DFT results

HgIn4Sb4Te (Cm) was studied in r2SCAN (remark: doubtful: the k-mesh, or the interpolation on it, may be too coarse), where its lattice constant a equals 8.008 angstrom and its b lattice parameter equals 4.666 angstrom. Within r2SCAN, a Br-for-O substitution (Br_{O}) (site 1 of 4) in Sr3Sn2O7 (Cmcm) (1 in 28) is found to have a lattice constant a of 21.14 angstrom, a b lattice parameter of 5.846 angstrom, a lattice parameter c of 5.756 angstrom, a ⟨d⟩ from the doped site to its 2 NNs of 2.563 angstrom and a relative change in volume per atom of 4.386 %. Within r2SCAN, Fe5Al8 (I-43m) is found to have a lattice constant a of 8.775 angstrom. Within PBEsol, CuMnAs (P4/nmm) is found to have a lattice constant a of 3.581 angstrom and a lattice parameter c of 6.348 angstrom. Experimentally, CuMnAs (P4/nmm) has a = 3.82, c = 6.318 Å (film, X-ray diffraction). Within r2SCAN, a vanadium-for-Mn substitution in MnPtNi2N (P4/mmm) (1 in 8) is found to have a lattice constant a of 3.805 angstrom, a lattice parameter c of 7.746 angstrom, a ⟨d⟩ from the doped site to its 2 NNs of 1.944 angstrom and a relative change in volume per atom of -0.257 %. Within r2SCAN, ZrIrP (P31m) is found to have a lattice constant a of 6.411 angstrom and a lattice parameter c of 3.911 angstrom. Na substituting for K in KSnF3 (P21/m) (1 in 6) was studied in r2SCAN, where its lattice constant a equals 4.269 angstrom, its b lattice parameter equals 5.827 angstrom, its lattice parameter c equals 7.709 angstrom, its ⟨d⟩ from the doped site to its 6 NNs equals 2.442 angstrom and its relative change in volume per atom equals -2.637 %. Within r2SCAN, ThNF (thorium nitride fluoride) (R-3m) is found to have a lattice constant a of 4.008 angstrom, a lattice parameter c of 20.32 angstrom, a volumetric mass density of 9.342 g cm⁻³, a mean nearest-neighbour (NN) spacing of 2.449 angstrom and a shortest nearest-neighbor distance of 2.366 angstrom. In experiments on ThNF (R-3m), a = 4.009, c = 20.229 Å.